1. Fe2TeSeS2 (Pm, No. 6), +1% (100) biaxial strain: PBEsol mean atomic volume 16.1 Å³/atom
2. Ge3Si3C2 (Pmm2, No. 25), -1.2% uniaxial strain parallel to [001]: PBEsol mean atomic volume 15.7 Å³/atom
3. CoCeSi (P4/nmm, No. 129): PBEsol mean atomic volume 17.4 Å³/atom
4. ZnCuSrGe2 (I-4m2, No. 119): HSE12 mean atomic volume 19.4 Å³/atom
5. CaSrS2O8 (R-3, No. 148), +1.6% uniaxial strain parallel to [0001]: PBEsol mean atomic volume 12.8 Å³/atom
6. CoPbLiH6 (P3m1, No. 156): r2SCAN mean atomic volume 9.7 Å³/atom
7. MgZnSeTe (Pmm2): PET-MAD-S 1.6 (machine-learned potential) mean atomic volume 27.6 Å³/atom
8. Al2La6NO (Fm-3m, No. 225), -1% (110) biaxial strain: MACE-MPA-0 (machine-learned potential) mean atomic volume 25.5 Å³/atom
9. B19 PdTi, -3.6% uniaxial strain parallel to [100]: SevenNet-l3i5 (machine-learned potential) mean atomic volume 15.8 Å³/atom [observed: unstrained PdTi (Pm-3m): volume = 16.08 Å³/atom (diffraction)]
10. Ag2BaP2 (I4/mmm, No. 139): SOGGA mean atomic volume 20.0 Å³/atom
11. SnRh6Mo (P4/mmm, No. 123), +2% (001) biaxial strain: PBEsol mean atomic volume 14.7 Å³/atom
12. Tl2Ti6O (Fm-3m, No. 225): SevenNet-0 (machine-learned potential) mean atomic volume 16.6 Å³/atom
13. C2I4O2Pt2 (C2/c, No. 15), at 2 GPa: rev-vdW-DF2 mean atomic volume 25.3 Å³/atom
14. Ru3Mn (Pmmn, No. 59), -1.2% (001) biaxial strain: r2SCAN mean atomic volume 12.6 Å³/atom
15. Pb4S3Te (C2/m, No. 12), -0.75% uniaxial strain parallel to [100]: HSE06 mean atomic volume 28.3 Å³/atom
16. A15 V3Pd (Pm-3n), +1.5% uniaxial strain along [111]: r²SCAN+D3(BJ)+SOC mean atomic volume 13.5 Å³/atom [observed: unstrained V3Pd (Pm-3n): volume = 13.96 Å³/atom (diffraction)]
17. Co2Ge (Pnma, No. 62), FM ordering: r2SCAN (remark: doubtful) mean atomic volume 11.3 Å³/atom
18. Ag4Sc5Si (P4/mmm, No. 123): r2SCAN mean atomic volume 19.5 Å³/atom
19. CdBa3O4 (Cmmm, No. 65): HSE06 mean atomic volume 19.6 Å³/atom
20. Al3Cr4Nb (P4/mmm, No. 123): PBEsol mean atomic volume 13.9 Å³/atom
21. SrSiV2O8 (P-3m1): PET-MAD-S 1.6+D3(BJ) (machine-learned potential) mean atomic volume 13.2 Å³/atom
22. Hf3V2Ti3 (Immm, No. 71), at 12 GPa: PET-OMAD-S (machine-learned potential) mean atomic volume 15.7 Å³/atom
23. Pd9CoFe2 (P4/mmm, No. 123): PBEsol mean atomic volume 13.9 Å³/atom
24. TaTi5Sb2 (P-4m2, No. 115), -1% uniaxial strain parallel to [001]: r2SCAN mean atomic volume 17.7 Å³/atom